First-principles data

rVV10 predicts that InClBr<sub>2</sub> in P1 has a calculated widest gap near the Fermi level of 2.134 eV and a calculated gap between filled and empty levels of 2.134 eV. DFT-LDA gives chalcopyrite CdGeP<sub>2</sub> in I-42d a calculated widest gap near the Fermi level of 0.679 eV and a calculated gap between filled and empty levels of 0.679 eV. Experiment gives it a band gap of 1.8 eV. PBE0 predicts that In<sub>2</sub>Al<sub>2</sub>BAs<sub>5</sub> in R3m has a calculated widest gap near the Fermi level of 0.588 eV and a calculated gap between filled and empty levels of 0.588 eV. DFT (PBEsol) gives Pb-site Al in Na<sub>2</sub>CdPbO<sub>4</sub> in P2/m (1 in 4) a calculated widest gap near the Fermi level of 1.146 eV and a calculated gap between filled and empty levels of 0.000 eV. DFT (PBEsol) predicts that CsAgTeS3 in P21/c has a calculated widest gap near the Fermi level of 1.586 eV and a calculated gap between filled and empty levels of 1.586 eV. Experimentally, CsAgTeS3 (β-KAgTeS3 type) has a band gap of 2.4 eV. HSE06+D3(BJ) predicts that C-site Se (site 3 of 3) in AgC<sub>4</sub>N<sub>3</sub> in Cm (1 in 16) has a calculated widest gap near the Fermi level of 1.835 eV and a calculated gap between filled and empty levels of 1.817 eV. HISS predicts that As-site Ge in Al<sub>6</sub>N<sub>5</sub>As in R3 (1 in 4) has a calculated widest gap near the Fermi level of 2.009 eV, a calculated gap between filled and empty levels of 1.435 eV, a net spin moment of the cell of 1 μB and a largest spin moment on one atom of 0.239 μB. HSE06 hybrid DFT gives Ga<sub>7</sub>P<sub>2</sub>As<sub>5</sub> in Cm a calculated widest gap near the Fermi level of 1.655 eV and a calculated gap between filled and empty levels of 1.655 eV. HSE06 hybrid DFT gives Li substituting for Ru in Ba2LaRuO6 in R-3 (1 in 4) (remark: not the ground state; doubtful: the run may have ended in a false, metastable or unconverged electronic or spin state) a calculated widest gap near the Fermi level of 0.600 eV, a calculated gap between filled and empty levels of 0.600 eV, a net spin moment of the cell of 5 μB and a largest spin moment on one atom of 0.533 μB. HSE06 hybrid DFT predicts that Se-site Bi in alpha-GeSe (1 in 16) has a calculated widest gap near the Fermi level of 0.856 eV and a calculated gap between filled and empty levels of 0.000 eV. As measured, undoped GeSe (Pnma) has a band gap of 1.08 eV (powder, optical reflectance). HSE06 hybrid DFT predicts that Bi-site Sn (site 1 of 3) in Bi<sub>4</sub>Se<sub>3</sub>O<sub>4</sub> in Amm2 (25% Sn) has a calculated widest gap near the Fermi level of 0.273 eV and a calculated gap between filled and empty levels of 0.000 eV. B3LYP gives AgIn<sub>3</sub>Sb<sub>2</sub>Te<sub>2</sub> in P-4m2 a calculated widest gap near the Fermi level of 0.388 eV and a calculated gap between filled and empty levels of 0.388 eV. MN12-SX predicts that O-site S (4-fold site) in BaCO<sub>3</sub> in Imm2 (1 in 18) has a calculated widest gap near the Fermi level of 4.604 eV and a calculated gap between filled and empty levels of 4.604 eV. HISS gives Cl_O (site 4 of 4) in monoclinic LaO8P2Ti in C2 (on 1 of 32 sublattice sites) (remark: doubtful) a calculated widest gap near the Fermi level of 2.701 eV. DFT (PBEsol) gives Al substituting for Sn in tetragonal perovskite SnTiO3 in P4mm (1 in 8) a calculated widest gap near the Fermi level of 1.203 eV and a calculated gap between filled and empty levels of 0.000 eV. Experiment gives undoped SnTiO3 (R-3) a band gap of 1.82 eV (powder, diffuse reflectance). HSE06 hybrid DFT predicts that Cu substituting for Co in CoSnF6 in R-3 (1 in 4) (remark: doubtful) has a calculated widest gap near the Fermi level of 2.731 eV. HSE06 hybrid DFT gives Hg-site Tl in Mg<sub>2</sub>HgSe<sub>3</sub> in Cc (1 in 6) a calculated widest gap near the Fermi level of 1.167 eV, a calculated gap between filled and empty levels of 0.290 eV and a largest spin moment on one atom of 0.206 μB. r²SCAN0 gives a neutral Mg-on-Zn antisite (site 1 of 3) in MgCd<sub>2</sub>Zn<sub>3</sub>Te<sub>6</sub> in Cm (36-atom cell) a calculated widest gap near the Fermi level of 3.036 eV and a calculated gap between filled and empty levels of 3.036 eV. HSEsol gives MgCdZn2Te4 in Amm2 a calculated widest gap near the Fermi level of 1.931 eV and a calculated gap between filled and empty levels of 1.931 eV. B1WC gives I-site S in CaI<sub>2</sub> in R-3m (1 in 24) a calculated widest gap near the Fermi level of 3.161 eV, a calculated gap between filled and empty levels of 1.405 eV and a net spin moment of the cell of 1 μB. When undoped CaI2 (P-3m1) is measured, the band gap is 6.0 eV. HSE06 hybrid DFT gives a neutral H interstitial in InGa<sub>2</sub>As<sub>2</sub>Sb in Cm (36-atom cell) a calculated widest gap near the Fermi level of 0.707 eV and a calculated gap between filled and empty levels of 0.000 eV. HSE06 hybrid DFT gives a neutral Sr vacancy in Sr2TlSbO6 in R-3 (30-atom cell) a calculated widest gap near the Fermi level of 1.142 eV, a calculated gap between filled and empty levels of 0.000 eV, a net spin moment of the cell of 2 μB and a largest spin moment on one atom of 0.339 μB. vdW-DF predicts that As substituting for S (next to 2 Au) in LaAuS2 in Pc (1 in 16) (remark: doubtful) has a calculated widest gap near the Fermi level of 0.984 eV. DFT-LDA predicts that a neutral Pt-on-Ti antisite in ordered Zr<sub>0.5</sub>Ti<sub>0.5</sub>PtSi in P-4m2 (48-atom cell) has a calculated widest gap near the Fermi level of 0.304 eV and a calculated gap between filled and empty levels of 0.037 eV.